DFT results

Task: estimate the PBE result for Na3Mn2Si2O8 (P1).
Answer: magnetic moment 0.60 μB/atom

Task: estimate the r2SCAN result for the Ti-Ni-Pt compound Ti2NiPt (Pmm2).
Answer: volume 14.5 Å³/atom

Task: estimate the r2SCAN result for the manganese ruthenium sulfide MnRu2S6 (Pnnm).
Answer: density 5.52 g/cm³ and cohesive energy 4.36 eV/atom

Task: estimate the r2SCAN result for the (10-14) face of Sc-Zr-Ni-Sn compound ScZrNi2Sn2 (R3m) (no spin).
Answer: surface energy 1.61 J/m2

Task: estimate the r2SCAN result for NaOsO3 (Fd-3m).
Answer: magnetic moment 0.00 μB/atom

Q: What does r2SCAN give for SrPdZn (Pnma)?
A: The calculated band gap is 0.00 eV.

Q: What does r2SCAN give for the Zr-Zn compound ZrZn (R-3m)?
A: The magnetic moment is 0.10 μB/atom.

Task: estimate the r2SCAN+rVV10 result for beta-Cl3Mo.
Answer: volume 22.6 Å³/atom
Measurements on Cl3Mo (C2/c) find a volume of 22.32 Å³/atom (diffraction).

Q: What does a Pourbaix diagram (r2SCAN, with tabulated energies of ions and oxides) give for rhombohedral KNbO3 (R3m)?
A: The largest share of its atoms other than O and H that dissolve or leave as gas at pH 7 from −0.7 to 0.7 V is 50 %, the volume of the solids with oxygen that it turns into where it is least stable at pH 7 from −0.7 to 0.7 V, over its own is 0.0 and the largest driving force to decompose in water at pH 7 from −0.7 to 0.7 V is 0.35 eV per atom.

Q: What does r2SCAN+rVV10 give for CsK4Br5 (P4/nmm)?
A: The volume is 37.7 Å³/atom.

Task: estimate the PBE result for antiperovskite InNSc3 (Pm-3m).
Answer: volume 17.9 Å³/atom
When it is measured, the volume is 17.60 Å³/atom (diffraction).

Q: What does r2SCAN+U give for SmCrO4 (I41/amd)?
A: The capacity on filling it with Li is 98 mAh/g and the mean voltage of filling it with Li is 2.49 V.

Q: What does PBE give for AsO4Tl3 (P63mc)?
A: The density is 7.03 g/cm³, the energy above competing phases is 35 meV/atom and the cohesive energy is 3.72 eV/atom.

Q: What does r2SCAN give for the Lu-Pb compound LuPb3 (Pm-3m)?
A: The density is 11.77 g/cm³, the energy above competing phases is 42 meV/atom, the cohesive energy is 3.42 eV/atom and the states at Fermi level is 0.62 per eV per atom.

Task: estimate the HSE06 result for Ca9Sb2Si3 (P-3m1).
Answer: calculated band gap 1.13 eV

Task: estimate the r2SCAN result for the cesium chromium fluoride Cs3CrF5 (P4/mbm).
Answer: volume 21.9 Å³/atom